Simulation summary

1. KYAg8 in #12: GGA-PBE density 7.212 g/cm³, mean distance to the nearest neighbour 2.879 Å, lattice constant a 13.65 Å, lattice constant b 4.501 Å, lattice constant c 7.783 Å, β of the conventional cell 107.4 °
2. ordered Hf0.75Zr0.25S2 in #115: GGA-PBE density 5.951 g/cm³, mean distance to the nearest neighbour 2.535 Å, lattice constant a 4.384 Å, lattice constant c 12.82 Å, mean distance from the Zr site to its 4 nearest neighbours 2.543 Å
3. PbPtHfO4 in #107: rVV10 density 10.38 g/cm³, mean distance to the nearest neighbour 2.042 Å, lattice constant a 3.774 Å, lattice constant c 14.48 Å, mean distance from the Pt site to its 4 nearest neighbours 1.997 Å
4. RuCoIr2Si8 in #10: GGA-PBE density 7.184 g/cm³, mean distance to the nearest neighbour 2.369 Å, lattice constant a 6.975 Å, lattice constant b 3.885 Å, lattice constant c 7.017 Å, β of the conventional cell 110.8 °
5. Y2HfSiO7 in #8: GGA-PBEsol density 5.218 g/cm³, mean distance to the nearest neighbour 1.851 Å, lattice constant a 6.774 Å, lattice constant b 9.190 Å, lattice constant c 5.169 Å, β of the conventional cell 101.0 °
6. Nb6WC2O5 in #156: GGA-PBEsol density 8.536 g/cm³, mean distance to the nearest neighbour 2.201 Å, lattice constant a 2.908 Å, lattice constant c 22.45 Å, mean distance from the O site to its 6 nearest neighbours 2.298 Å
7. HfTiBr8 in P2: PBE+D3(BJ) density 4.673 g/cm³, mean distance to the nearest neighbour 2.483 Å, lattice constant a 6.397 Å, lattice constant b 7.695 Å, lattice constant c 6.567 Å, β of the conventional cell 107.9 °
8. BaMgOS in R3m: GGA-PBEsol density 4.438 g/cm³, mean distance to the nearest neighbour 2.546 Å, lattice constant a 3.815 Å, lattice constant c 18.67 Å, mean distance from the Ba site to its 3 nearest neighbours 2.583 Å
9. CuGeSSe in #6: rev-vdW-DF2 density 5.313 g/cm³, mean distance to the nearest neighbour 2.392 Å, lattice constant a 3.883 Å, lattice constant b 3.783 Å, lattice constant c 10.52 Å, β of the conventional cell 90.99 °
10. BiTe in #166: PBE+D3(BJ) density 8.732 g/cm³, mean distance to the nearest neighbour 3.204 Å, lattice constant a 4.810 Å, lattice constant c 9.585 Å, shortest distance from Bi to another atom 3.204 Å [lab value: BiTe (tsumoite, hexagonal, P-3m1): density = 8.16 g/cm³]
11. InBN2 in P3m1: r2SCAN meta-GGA density 6.067 g/cm³, mean distance to the nearest neighbour 1.762 Å, lattice constant a 3.053 Å, lattice constant c 20.84 Å, mean distance from the In site to its 4 nearest neighbours 2.069 Å
12. Pd: GGA-PBE density 11.54 g/cm³, mean distance to the nearest neighbour 2.788 Å, lattice constant a 3.943 Å, mean distance from the Pd site to its 12 nearest neighbours 2.788 Å [lab value: density = 12.1 g/cm³ (fcc (A1)), a = 3.888 Å (face-centred cubic, 300 K, x-ray diffraction)]
13. ReFePt4Ga2 in #166: GGA-PBEsol (remark: doubtful) density 16.53 g/cm³, mean distance to the nearest neighbour 2.559 Å, lattice constant a 4.311 Å, lattice constant c 21.75 Å, mean distance from the Fe site to its 8 nearest neighbours 2.581 Å
14. AgBiO2 in P63/mmc: GGA-PBEsol density 7.982 g/cm³, mean distance to the nearest neighbour 2.121 Å, lattice constant a 3.646 Å, lattice constant c 12.61 Å, shortest distance from Bi to another atom 2.384 Å
15. ZnTe, biaxially strained by +0.5% in the (001) plane: GGA-PBE density 5.405 g/cm³, mean distance to the nearest neighbour 2.680 Å, shortest distance from Zn to its first shell of neighbours 2.680 Å, longest distance from Zn to its first shell of neighbours 2.680 Å, strain normal to the (001) plane -0.533 % [lab value: unstrained ZnTe (zincblende, F-43m): density = 5.636 g/cm³]
16. In2BAs3 in #156: GGA-PBEsol density 5.543 g/cm³, mean distance to the nearest neighbour 2.359 Å, lattice constant a 4.001 Å, lattice constant c 10.05 Å, mean distance from the In site to its 4 nearest neighbours 2.569 Å
17. LaBeSbO in #129: GGA-PBE density 5.929 g/cm³, mean distance to the nearest neighbour 2.465 Å, lattice constant a 4.119 Å, lattice constant c 9.434 Å, mean distance from the Be site to its 8 nearest neighbours 2.727 Å
18. BAlAsBi in #160: GGA-PBEsol density 6.120 g/cm³, mean distance to the nearest neighbour 2.249 Å, lattice constant a 3.928 Å, lattice constant c 19.60 Å, mean distance from the Bi site to its 3 nearest neighbours 2.408 Å
19. ordered In0.125Al0.875N in #6: GGA-PBEsol density 3.918 g/cm³, mean distance to the nearest neighbour 1.902 Å, lattice constant a 7.482 Å, lattice constant b 3.155 Å, lattice constant c 7.483 Å, β of the conventional cell 94.22 °
20. NiRh2 in #71: GGA-PBEsol density 11.59 g/cm³, mean distance to the nearest neighbour 2.578 Å, lattice constant a 2.661 Å, lattice constant b 3.647 Å, lattice constant c 7.812 Å, mean distance from the Rh site to its 12 nearest neighbours 2.616 Å
21. ZnSO4 in #82: GGA-PBEsol density 2.948 g/cm³, mean distance to the nearest neighbour 1.560 Å, lattice constant a 4.926 Å, lattice constant c 7.493 Å, mean distance from the Zn site to its 4 nearest neighbours 1.939 Å [lab value: ZnSO4 (Pnma): density = 3.8 g/cm³]
22. ZnIn6SnN8 in #156: GGA-PBE density 6.618 g/cm³, mean distance to the nearest neighbour 2.109 Å, lattice constant a 7.067 Å, lattice constant c 5.714 Å, mean distance from the Sn site to its 4 nearest neighbours 2.101 Å
23. Sn3Si5 in P-43m: r2SCAN meta-GGA density 4.088 g/cm³, mean distance to the nearest neighbour 2.474 Å, lattice constant a 5.865 Å, mean distance from the Si site to its 4 nearest neighbours 2.515 Å
24. CaLa2BiO6 in R-3: GGA-PBEsol density 6.372 g/cm³, mean distance to the nearest neighbour 2.280 Å, lattice constant a 6.029 Å, lattice constant c 15.47 Å, mean distance from the Ca site to its 6 nearest neighbours 2.313 Å
25. LiNbNCl in #187: GGA-PBEsol density 4.727 g/cm³, mean distance to the nearest neighbour 2.298 Å, lattice constant a 3.033 Å, lattice constant c 13.17 Å, mean distance from the Li site to its 3 nearest neighbours 2.137 Å
26. SiC in #156: GGA-PBE density 3.076 g/cm³, mean distance to the nearest neighbour 1.812 Å, lattice constant a 2.743 Å, lattice constant c 9.967 Å, mean distance from the C site to its 4 nearest neighbours 1.701 Å [lab value: SiC (moissanite (hexagonal), P63mc): density = 3.2 g/cm³]
27. ordered TiS0.25Se1.5Te0.25 in #6: PBE+D3(BJ) density 5.333 g/cm³, mean distance to the nearest neighbour 2.532 Å, lattice constant a 6.014 Å, lattice constant b 3.420 Å, lattice constant c 12.49 Å, β of the conventional cell 90.01 °
28. Co2PdPtCu4 in #99: GGA-PBE density 10.95 g/cm³, mean distance to the nearest neighbour 2.560 Å, lattice constant a 2.684 Å, lattice constant c 14.18 Å, mean distance from the Pd site to its 12 nearest neighbours 2.659 Å
29. CrV3O6 in R3m: GGA-PBE density 2.665 g/cm³, mean distance to the nearest neighbour 1.749 Å, lattice constant a 6.017 Å, lattice constant c 17.94 Å, mean distance from the Cr site to its 3 nearest neighbours 1.790 Å
30. B2 FeCo in #221: GGA-PBE density 8.232 g/cm³, mean distance to the nearest neighbour 2.468 Å, lattice constant a 2.850 Å, mean distance from the Fe site to its 8 nearest neighbours 2.468 Å [lab value: density = 8.2 g/cm³ (wairauite), a = 2.857 Å (CsCl type)]
31. Au2PdSn2Sb in P-4m2: GGA-PBEsol density 10.47 g/cm³, mean distance to the nearest neighbour 2.803 Å, lattice constant a 4.636 Å, lattice constant c 6.345 Å, mean distance from the Pd site to its 4 nearest neighbours 2.791 Å
32. Cs2TlBiBr6 in #225, biaxially strained by -2.4% in the (001) plane: GGA-PBE density 4.533 g/cm³, mean distance to the nearest neighbour 3.140 Å, shortest distance from Br to its first shell of neighbours 2.842 Å, longest distance from Br to its first shell of neighbours 3.203 Å, strain normal to the (001) plane 0.717 %